Computed values

Formula  Space group  measured  Method  Formation energy from the elements [eV/atom]
AuCN  P6mm  -  DFT-r2SCAN  0.36
Ba4Cu3MoO12  C2/m  -  DFT-r2SCAN  -1.99
Li3MgCd2P3  I-4m2  -  DFT-r2SCAN  -0.68
Ca2BeSi2O7  P-421m  -  DFT-r2SCAN  -3.24
Ba2(SeO3)(SeO4)  Pm  -  r²SCANh  -1.95
AlOF  Pmn21  -  DFT-PBE  -3.14
YF3  P63/mmc  YF3 (Pnma): formation enthalpy = -1718 kJ/mol (at 298 K)  DFT-r2SCAN  -4.42
La5Sn4  P63/mcm  -  DFT-PBE  -0.74
HfMoSb4  Cm  -  DFT-r2SCAN  -0.24
ScPdSi  P-62m  -  DFT-r2SCAN  -1.00
ZnBe4S5  I-4m2  -  DFT-HSE06  -1.13
NaLi3Ba  Cm  -  DFT-r2SCAN  0.03